Computed values

BeMgSe₂ (space group I4̄2d)
functional: r²SCAN+D3(BJ)-ATM
average high-frequency dielectric constant: 4.949
zero-frequency electronic refractive index (directional average): 2.225
birefringence (n_e − n_o): -0.007

ZnCuTi₄ (space group P4/mmm)
functional: DFT (PBEsol)
lowest zone-centre optic mode frequency (negative when imaginary): 115.7 1/cm
phonon-limited basal-plane resistivity at 300 K: 59.32 μΩ·cm
phonon-limited resistivity along the c axis at 300 K: 84.26 μΩ·cm
electron-phonon coupling constant λ: 0.501
average distance an electron travels between collisions at 300 K: 3.016 nm

Ru₃NbTaZr (space group P4mm)
functional: HSE12
calculated bandgap: 0.0 eV

MoSiSb (space group I4mm)
functional: DFT (r2SCAN)
V/N: 17 Å³/atom

CoV₆Se₂ (space group P6̄2m)
functional: MACE-MPA-0 (machine-learned potential)
remark: without LO-TO splitting
top zone-centre optical mode: 253 1/cm

TiVZn4 (space group F-43m)
functional: DFT (r2SCAN)
remark: not the ground state
V/N: 14 Å³/atom

Ca₄NaB₃N₆ (space group Im3̄m)
functional: PET-OMat-S (machine-learned potential)
compression modulus: 79 GPa

L12 Ni3Ge (space group Pm-3m), +0.8% uniaxial strain along [111]
functional: WC
density of states N(E) averaged over approximately E_F ± 0.2 eV: 0.596 states/eV per atom
average electron speed at the Fermi level: 1.439 10⁵ m/s

Mn₂VTa (space group Cmmm)
functional: MS2
density of states N(E) averaged over approximately E_F ± 0.4 eV: 0.321 states/eV per atom

ZnAgAsSe₄ (space group I4̄)
functional: r²SCAN+D3(BJ)-ATM
remark: doubtful
electron effective mass: 0.17 m0

SiS2 (space group Pnnm)
functional: hybrid DFT (HSE06)
V/N: 17 Å³/atom
experiment: SiS2 (I-42d): volume = 21.34 Å³/atom (diffraction)

MoGe (space group P213)
functional: HSE12
calculated bandgap: 0.0 eV

ReB₂ (space group R3̄m), +1.6% biaxial strain in the (10-10) plane
functional: DFT (r2SCAN)
lattice parameter a: 2.956 angstrom
c: 21.32 angstrom
theoretical density: 12.68 g/cm3
average nearest-neighbor distance ⟨d_NN⟩: 1.918 angstrom
shortest Re nearest-neighbour distance: 2.184 angstrom
distance from rhenium to the furthest atom in its first coordination sphere: 2.538 angstrom
experiment: unstrained ReB2 (P63/mmc): density = 12.669 g/cm³ (X-ray)

Zr₄CN₃ (space group P2/m)
functional: MACE-MPA-0 (machine-learned potential)
isotropic shear modulus μ (Hill approximation): 135.5 GPa
Hill-averaged Young's modulus: 338.2 GPa
ν_VRH: 0.248
longitudinal sound speed in the polycrystalline material: 7.613 km/s
transverse sound velocity v_t of the polycrystalline aggregate: 4.407 km/s
Debye temperature Θ_D from the average sound velocity: 628.1 K

PbSbO₂F (space group P2₁/m)
functional: DFT (PBEsol)
lowest zone-centre optic mode frequency (negative when imaginary): 43.28 1/cm
average high-frequency dielectric constant: 4.725
zero-frequency electronic refractive index (directional average): 2.174

CuLuSrSe₂S (space group Cmc2₁)
functional: WC
remark: doubtful: it includes the strain energy of another functional's geometry
E_form: -1.7 eV per atom